According to PBEsol, monoclinic CuAg3In4S8 (Pm, no. 6) has an average volume per atom of 23 Å³ per atom.
At the PBEsol level, Pt6Si3Ge (C2/m) shows an average volume per atom of 15 Å³ per atom.
According to Stillinger-Weber (force field), orthorhombic Hg4Cd4Se4TeS3 (Imm2, no. 44) has an average volume per atom of 27 Å³ per atom.
At the rev-vdW-DF2 level, rhombohedral GeSb2Se4 (R3m, no. 160) shows an average volume per atom of 26 Å³ per atom.
According to r²SCAN, monoclinic Na2LiRh3O6 (C2/m, no. 12) has an average volume per atom of 10 Å³ per atom.
According to MACE-MPA-0 (machine-learned potential), Ge2Bi2Te5 (Cm) has an average volume per atom of 34 Å³ per atom.
At the PET-MAD-S 1.6+D3(BJ) (machine-learned potential) level, monoclinic Ti3F6Br5Cl (C2, no. 5) shows an average volume per atom of 24 Å³ per atom.
At the GFN1-xTB (tight binding) level, monoclinic Ga4N3As (Cm, no. 8) shows an average volume per atom of 15 Å³ per atom.
At the PET-OMAD-S (machine-learned potential) level, Ag3NbS4 (P-43m) shows an average volume per atom of 26 Å³ per atom.
At the PET-OMat-S (machine-learned potential) level, tetragonal digallium pentatelluride (I4/m, no. 87) shows an average volume per atom of 34 Å³ per atom.
According to PBEsol, monoclinic Li5ReO6 (C2/m, no. 12) has an average volume per atom of 9 Å³ per atom. Measurements on Li5ReO6 (C2/m) find a volume of 8.70 Å³/atom (diffraction).
According to r²SCAN, tetragonal KLaHf2O6 (I-42m, no. 121) has an average volume per atom of 14 Å³ per atom.